Calculated properties

* corundum-type In₂O₃, (0001) surface plane, 7.3 Å film: revPBE+D3(BJ) E_vac − E_CBM 4.78 eV; vs measured: In2O3 (Ia-3): electron affinity 4.5 eV
* beta-Ge₃N₄ [P6₃/m, hexagonal], (0001) surface plane, 7.7 Å film: LDA E_vac − E_CBM 5.26 eV
* GeSi2N4 [P21/m], (010) surface, 7.4 Å film: HSE06@PBE E_vac − E_CBM 4.31 eV
* InGaS2 [P63mc], sheet, 3 layers: PBE+D3(BJ) (remark: doubtful) E_vac − E_CBM 5.12 eV
* ordered SrZr₀.₅Ti₀.₅O₃ [I4/m, tetragonal], (100) surface plane, 11.2 Å film: B3LYP E_vac − E_CBM 2.36 eV
* cubic BaCl₂, (110) surface plane, 10.3 Å film: PBE E_vac − E_CBM 1.45 eV
* stishovite (SiO₂) [P4₂/mnm, tetragonal], (001) surface plane, 4.0 Å film: PBEsol+D3 E_vac − E_CBM 4.86 eV; vs measured: SiO2 (amorphous): electron affinity 0.9 eV (298 K)
* MnPtSe₂S₂, 2D slab: WC E_vac − E_CBM 5.24 eV
* B1 RbCl, (001) surface plane, 16.7 Å film: HSE06@PBE E_vac − E_CBM 1.00 eV; vs measured: RbCl (Fm-3m): electron affinity 0.5 eV (film, photoelectric yield with synchrotron radiation)
* Ag₂GeS₃ [Cmc2₁, orthorhombic], (010) surface plane, 6.9 Å film: PBEsol E_vac − E_CBM 4.43 eV
* BAlP₂ [R3m, rhombohedral], (112̄0) surface plane, 8.8 Å film: PBEsol E_vac − E_CBM 4.71 eV
* MgCoO₂ [Pmn2₁, orthorhombic], (100) surface plane, 9.8 Å film: r²SCAN (remark: not the ground state) E_vac − E_CBM 3.22 eV
* 3C-SiC [F4̄3m, cubic], (110) surface plane, 9.3 Å film, hydrogen-capped: PBE+D3 E_vac − E_CBM 3.07 eV
* CuPt-ordered In₀.₅Ga₀.₅As [R3m, rhombohedral], (112̄0) surface plane, 6.2 Å film: PBE+D3(BJ) E_vac − E_CBM 4.56 eV
* RuSeTe [Pmn21], (100) surface, 9.9 Å film: BLYP E_vac − E_CBM 4.64 eV
* Si3Ge2Sn [Imm2], (100) surface, 6.1 Å film, hydrogen-capped: HSE06 E_vac − E_CBM 3.23 eV